How well do first-principles methods describe WS2 (R3m)?

Band gap
- expt.: 2.07 eV (optical gap, 3R)
- calculated, HSE06+D3: 1.32 eV
- calculated, GW (G0W0 from PBE): 1.30 eV
- calculated, DFT-LDA: 0.88 eV
- calculated, HSE06 hybrid DFT: 1.47 eV
- calculated, rSCAN: 1.01 eV
- calculated, G0W0 from r2SCAN, by G0W0, as the ionisation rates use it: 1.29 eV

Lattice constant c
- expt.: 18.45 Å (3R)
- calculated, PBE+D3(BJ): 18.1 Å

Lattice constant a
- expt.: 3.162 Å (rhombohedral)
- expt.: 3.16 Å (3R)
- calculated, PBE+D3(BJ): 3.156 Å

Direct gap
- expt.: 2.06 eV (smallest direct gap, 3R, 77 K, A exciton transition energy, exciton binding not added)
- calculated, HSE06 hybrid DFT: 2.42 eV
- calculated, rSCAN: 2.04 eV
- calculated, HSE06+D3: 2.50 eV
- calculated, DFT-LDA: 1.99 eV
- calculated, PBE+D3(BJ): 1.93 eV
- calculated, GFN1-xTB (tight binding): 2.16 eV

Density
- expt.: 7.73 g/cm³ (3R)
- calculated, PBE+D3(BJ): 7.912 g/cm³
- calculated, HSE06+D3: 8.21 g/cm³

Volume
- expt.: 17.74 Å³/atom (diffraction)
- calculated, DFT-LDA: 17.18 Å³/atom
- calculated, PBE+D3(BJ): 17.35 Å³/atom
- calculated, HSE06+D3: 16.73 Å³/atom